Computed values

At the DFT (LDA) level, a neutral vacancy on the O sublattice (V(O)) (next to 1 Ga and 3 In) in InGaZnO₄ (space group R3m) (28-atom supercell, referenced to the pure elements) (remark: doubtful: it includes the strain energy of another functional's geometry) shows a defect formation energy of 4.62 eV. At the DFT-PBEsol level, Ni₃PdSiGe₃ (space group Pm) shows a volume of 13.5 Å³ per atom. According to DFT (r2SCAN), cubic Laves phase TiCo₂ has a lattice constant a of 6.578 Å. As measured, TiCo2 (Fd-3m) has a = 6.704 Å (MgCu2 type (C15), Ti-rich side, X-ray diffraction). According to DFT (r2SCAN), a (112̄0) slab of ordered Si₀.₅Ge₀.₅ (space group P6̄m2) (11.7 Å slab, dangling bonds saturated with H) has an electron affinity of 3.33 eV. At the LAK level, a neutral vacancy on the Si sublattice (V(Si)) (site 2 of 5) in 15R-SiC (calculated in a cell of 70 atoms) shows a net spin moment of the cell of 2 μB and a largest spin moment on one atom of 0.382 μB. At the DFT (LDA) level, β-GaSe shows a calculated smallest direct gap of 0.584 eV. In experiments on GaSe (P63/mmc), the smallest direct gap is 1.97 eV (powder, diffuse reflectance). At the hybrid DFT (HSE06) level, a two-dimensional structure of ordered Hf₀.₅Zr₀.₅S₂ (space group P2/m) (layer count 2) shows a calculated band gap of 1.82 eV. According to DFT-PBE, HfZrNbN₃ (space group Imm2) has a density of states within about 0.4 eV of the Fermi level of 0.347 states/eV per atom. At the DFT (r2SCAN) level, Nb substituting for Zr (8-fold site) in Zr3TiO8 (space group I-42m) (1 in 12) shows a substitution energy of 3.31 eV. According to DFT (r2SCAN), a neutral vacancy on the N sublattice (V(N)) in a sheet of AlN (calculated in a cell of 32 atoms) has a calculated widest gap near the Fermi level of 2.738 eV and a calculated gap between filled and empty levels of 0.564 eV. At the hybrid DFT (HSE06) level, Cu incorporated on the Mg sublattice (Cu(Mg)) (site 2 of 3) in Mg₅ZnO₆ (space group C2/m) (x_Cu = 10%) (remark: doubtful) shows a calculated widest gap near the Fermi level of 2.958 eV. According to DFT-PBE, niningerite (MgS) has a volume of 18.2 Å³ per atom. When it is measured, the volume is 17.61 Å³/atom (diffraction). According to vdW-DF-cx, a neutral vacancy on the Mo sublattice (V(Mo)) (next to 2 S and 4 Se) in ordered W₀.₅Mo₀.₅SSe (space group Pm) (24-atom supercell, referenced to the pure elements) (remark: doubtful: it includes the strain energy of another functional's geometry) has a defect formation energy of 5.34 eV. At the DFT-PBEsol level, a neutral Si vacancy (site 1 of 2) in NiSi3P4 (space group I-42m) (32-atom cell) shows a mean outward shift of the defect site's first shell of neighbours of -0.205 Å and a largest shift of a host atom of 0.218 Å. At the DFT-PBE level, Ge incorporated on the In sublattice (Ge(In)) in half-Heusler LiInSn (1 of 8 replaced) shows a density of states within about 0.4 eV of the Fermi level of 0.191 states/eV per atom. At the DFT-PBE level, a (100) slab of LaAu₂Si₂ (space group I4/mmm) (thickness t = 6.6 Å) shows a surface energy of 1.09 J/m². At the PET-OMat-S (machine-learned potential) level, a two-dimensional structure of 1T-VS₂ (thickness 1 layer) (remark: doubtful: it includes the strain energy of another functional's geometry) shows an energy of formation of -0.87 eV per atom. According to DFT-PBEsol, a (112̄0) slab of Ni₂AuInBi (space group P3m1) (thickness t = 4.4 Å) has a density of states within about 0.2 eV of the Fermi level of 0.687 states/eV per atom. At the DFT (r2SCAN) level, a (010) slab of ordered Cd₀.₅Zn₀.₅Te (space group Cm) (thickness t = 8.8 Å) shows a surface energy of 0.27 J/m². According to DFT (LDA), a (010) slab of Li₂ScBiS₄ (space group C2/m) (thickness t = 5.7 Å) (remark: doubtful: it includes the strain energy of another functional's geometry) has a surface energy of 1.08 J/m². At the DFT (r2SCAN) level, a neutral vacancy on the Br sublattice (V(Br)) (4-fold site) in Sc₂PBr₃ (space group P4/mmm) (calculated in a cell of 24 atoms) (remark: doubtful) shows a density of states within about 0.4 eV of the Fermi level of 0.423 states/eV per atom. According to DFT-PBE, a neutral vacancy on the As sublattice (V(As)) in ordered AlP₀.₅As₀.₅ (space group P4̄m2) (32-atom supercell, referenced to the pure elements) has a defect formation energy of 3.77 eV. According to PW91, the (010) surface of InSe (space group Pnnm) (11.1 Å film) (remark: doubtful: it includes the strain energy of another functional's geometry) has a surface energy of 0.55 J/m². According to PET-OMat-S+D3(BJ) (machine-learned potential), As incorporated on the C sublattice (As(C)) (site 3 of 3) in ordered Sn₀.₂Si₀.₈C (space group I4̄m2) (1 of 25 replaced) has a substitution energy of 1.99 eV.